Ge<sub>5</sub>Si<sub>7</sub> (space group P3m1) | DFT-PBE | lattice constant a: 3.930 Å | c lattice constant: 19.48 Å | ρ: 3.568 g/cm³ | avg. NN distance r<sub>NN</sub>: 2.401 Å | minimum distance from Si to its nearest neighbors: 2.380 Å | maximum first-shell bond length around silicon: 2.437 Å
Pt<sub>3</sub>Cd<sub>3</sub>In<sub>2</sub> intermetallic (space group Pmm2), -0.5% uniaxial strain along [010] | DFT-PBE | lattice constant a: 4.852 Å | lattice constant b: 6.104 Å | c lattice constant: 5.112 Å | ρ: 12.64 g/cm³ | avg. NN distance r<sub>NN</sub>: 2.856 Å | minimum distance from Cd to its nearest neighbors: 2.878 Å
La2GaAl2As (space group Imm2) | DFT-PBEsol | lattice constant a: 4.328 Å | lattice constant b: 4.341 Å | c lattice constant: 14.70 Å | ρ: 5.728 g/cm³ | avg. NN distance r<sub>NN</sub>: 2.722 Å | minimum distance from As to its nearest neighbors: 2.477 Å
L10 TiGa, at 3 GPa | DFT-PBE | lattice constant a: 2.792 Å | c lattice constant: 3.940 Å | ρ: 6.358 g/cm³ | avg. NN distance r<sub>NN</sub>: 2.789 Å | average Ti-site bond length (12 nearest neighbors): 2.790 Å
HfMn<sub>2</sub>Ru<sub>9</sub> intermetallic (space group R3m) | DFT-PBE | lattice constant a: 5.465 Å | c lattice constant: 19.52 Å
Pb<sub>2</sub>SiC (space group Pmm2) | rev-vdW-DF2 | lattice constant a: 3.172 Å | lattice constant b: 3.567 Å | c lattice constant: 8.290 Å | ρ: 8.044 g/cm³ | avg. NN distance r<sub>NN</sub>: 2.244 Å | minimum distance from Pb to its nearest neighbors: 2.417 Å
ordered LiTa<sub>0.5</sub>Nb<sub>0.5</sub>O<sub>3</sub> (space group Fm-3m) | DFT-PBEsol | lattice constant a: 7.856 Å | ρ: 5.257 g/cm³ | avg. NN distance r<sub>NN</sub>: 2.125 Å
ordered In<sub>0.5</sub>Al<sub>0.5</sub>As (space group P3m1), +1.2% uniaxial strain along [0001] | DFT-PBEsol | lattice constant a: 4.138 Å | c lattice constant: 27.66 Å | ρ: 4.723 g/cm³ | avg. NN distance r<sub>NN</sub>: 2.520 Å | minimum distance from Al to its nearest neighbors: 2.473 Å | maximum first-shell bond length around aluminum: 2.515 Å
CdZnS2 (space group P3m1) | DFT-PBE | lattice constant a: 4.007 Å | c lattice constant: 19.87 Å | ρ: 4.363 g/cm³ | avg. NN distance r<sub>NN</sub>: 2.420 Å | minimum distance from S to its nearest neighbors: 2.347 Å | maximum first-shell bond length around sulfur: 2.554 Å
titanium molybdenum carbide TiMoC<sub>2</sub> (space group R-3m), +2.4% uniaxial strain along [0001] | DFT-r2SCAN | lattice constant a: 3.039 Å | c lattice constant: 15.51 Å | ρ: 6.738 g/cm³ | avg. NN distance r<sub>NN</sub>: 2.174 Å | minimum distance from C to its nearest neighbors: 2.169 Å | maximum first-shell bond length around carbon: 2.190 Å
K2MnF4 (space group I4/mmm), +1% biaxial strain in the (001) plane | DFT-PBEsol | lattice constant a: 4.199 Å | c lattice constant: 13.02 Å | ρ: 3.026 g/cm³ | avg. NN distance r<sub>NN</sub>: 2.219 Å | minimum distance from K to its nearest neighbors: 2.562 Å | maximum first-shell bond length around potassium: 2.976 Å [measured: unstrained K2MnF4 (K2NiF4 type, I4/mmm): density = 3 g/cm³ (pycnometry); unstrained K2MnF4 (tetragonal, I4/mmm): a = 4.171, c = 13.259 Å]
holmium nickel phosphide Ho<sub>6</sub>Ni<sub>6</sub>P<sub>17</sub> (space group I-43m) | DFT-PBE | lattice constant a: 9.906 Å
indium gallium oxide InGaO<sub>3</sub> (space group R32) | DFT-PBEsol | lattice constant a: 5.284 Å | c lattice constant: 13.92 Å | ρ: 6.886 g/cm³ | avg. NN distance r<sub>NN</sub>: 2.031 Å | minimum distance from In to its nearest neighbors: 2.091 Å | maximum first-shell bond length around indium: 2.276 Å
BiFe2AlO6 (space group R3), -1.5% biaxial strain in the (0001) plane | DFT-PBE | lattice constant a: 5.176 Å | c lattice constant: 14.37 Å | ρ: 6.628 g/cm³ | avg. NN distance r<sub>NN</sub>: 1.969 Å | minimum distance from Al to its nearest neighbors: 1.943 Å | maximum first-shell bond length around aluminum: 1.948 Å
Au<sub>6</sub>CSi<sub>2</sub> (space group P-62m), at 4 GPa | DFT-PBEsol | lattice constant a: 7.638 Å | c lattice constant: 2.773 Å | ρ: 14.81 g/cm³ | avg. NN distance r<sub>NN</sub>: 2.452 Å | minimum distance from C to its nearest neighbors: 2.221 Å | maximum first-shell bond length around carbon: 2.221 Å
zirconium tantalum niobium nitride ZrTaNbN<sub>3</sub> (space group C2/c), +1% uniaxial strain along [001] | DFT-PBE | lattice constant a: 5.531 Å | lattice constant b: 9.362 Å | c lattice constant: 5.509 Å | ρ: 9.974 g/cm³ | avg. NN distance r<sub>NN</sub>: 2.197 Å | minimum distance from Nb to its nearest neighbors: 2.226 Å
Sr2NbSnO6 (space group P4/mmm) | DFT-PBEsol | lattice constant a: 4.050 Å | c lattice constant: 8.147 Å | ρ: 6.000 g/cm³ | avg. NN distance r<sub>NN</sub>: 2.186 Å
ordered ScGa<sub>0.5</sub>Al<sub>0.5</sub>O<sub>3</sub> (space group P-6m2), -1.5% uniaxial strain along [1-100] | DFT-r2SCAN | lattice constant a: 3.222 Å | c lattice constant: 11.69 Å | ρ: 4.420 g/cm³ | avg. NN distance r<sub>NN</sub>: 1.933 Å | minimum distance from O to its nearest neighbors: 1.858 Å | maximum first-shell bond length around oxygen: 2.133 Å
gold lead phosphide Au<sub>2</sub>PbP<sub>2</sub> (space group Cmcm), +0.75% biaxial strain in the (010) plane | DFT-PBE | lattice constant a: 3.342 Å | lattice constant b: 11.49 Å | c lattice constant: 11.42 Å | ρ: 10.05 g/cm³ | avg. NN distance r<sub>NN</sub>: 2.430 Å | minimum distance from P to its nearest neighbors: 2.245 Å [measured: Au2PbP2 (Cmcm): a = 3.236, b = 11.371, c = 11.218 Å (X-ray diffraction, on the paper's own axes)]
FeB-type TiSi (space group Pnma) | DFT-PBE | lattice constant a: 6.538 Å | lattice constant b: 3.650 Å | c lattice constant: 5.011 Å | ρ: 4.219 g/cm³ | avg. NN distance r<sub>NN</sub>: 2.489 Å | minimum distance from Si to its nearest neighbors: 2.410 Å [measured: a = 6.55, b = 3.64, c = 4.99 Å (published cell of synthetic TiSi, on the paper's own axes), density = 4.34 g/cm³ (FeB type)]
ruthenium cobalt silicide Ru<sub>2</sub>Co<sub>3</sub>Si<sub>10</sub> (space group I4/mmm) | DFT (LDA) | lattice constant a: 3.723 Å | c lattice constant: 28.57 Å | ρ: 5.535 g/cm³ | avg. NN distance r<sub>NN</sub>: 2.319 Å
hafnium niobium titanium oxide HfNbTi<sub>2</sub>O<sub>8</sub> (space group Cm), +1.6% biaxial strain in the (100) plane | DFT-PBEsol | lattice constant a: 12.26 Å | lattice constant b: 3.965 Å | c lattice constant: 6.782 Å | ρ: 5.244 g/cm³ | avg. NN distance r<sub>NN</sub>: 1.916 Å | minimum distance from Hf to its nearest neighbors: 1.994 Å
TaWC2 (space group R-3m), +3.6% uniaxial strain along [0001] | DFT-PBE | lattice constant a: 3.103 Å | c lattice constant: 15.86 Å | ρ: 14.65 g/cm³ | avg. NN distance r<sub>NN</sub>: 2.220 Å | minimum distance from Ta to its nearest neighbors: 2.238 Å | maximum first-shell bond length around tantalum: 2.238 Å
theta-TaN (space group P-6m2), +2.4% biaxial strain in the (0001) plane | DFT-PBEsol | lattice constant a: 2.994 Å | c lattice constant: 2.847 Å | ρ: 14.65 g/cm³ | avg. NN distance r<sub>NN</sub>: 2.239 Å | minimum distance from Ta to its nearest neighbors: 2.239 Å | maximum first-shell bond length around tantalum: 2.239 Å [measured: unstrained TaN (phase not stated): density = 14.4 g/cm³; unstrained TaN (δ, WC type, P-6m2): a = 2.925, c = 2.876 Å (N-deficient, TaN0.80-TaN0.90)]